Compound & Symmetry & Case & Method & Result & experiment \\
\hline
TiFe & Pm-3m & - & PBEsol & ΔEf -0.48 eV per atom & formation enthalpy = -45 kJ/mol (at 298 K, by solution calorimetry) \\
CaAl2HfO6 & Imm2 & +2.4% uniaxial strain along [100], other dimensions held & HSE06@PBE & calculated minimum vertical band gap 6.012 eV & - \\
Re3S5Se & - & two-dimensional crystal & PBE & calculated electronic band gap 0.00 eV & - \\
magnesium metasilicate & R3c & - & r2SCAN & conduction-band effective mass 0.43 m_e & - \\
Al3Ga2P3Sb2 & R3m & - & r2SCAN & ΔEf -0.41 eV per atom & - \\
Fe2Co & R32 & -1.5% biaxial strain in the (0001) plane & LDA & DOS near EF (about ±0.2 eV) 1.369 states/eV per atom & - \\
lithium hydride & Fm-3m & - & WC & ΔEf -0.43 eV per atom & formation enthalpy = -21.61 kcal/mol, or -0.4686 eV/atom (rock-salt, 298 K) \\
In5AlP5As & P3m1 & +1.6% uniaxial strain along [1-100] & r2SCAN & conduction-band effective mass 0.08 m_e & - \\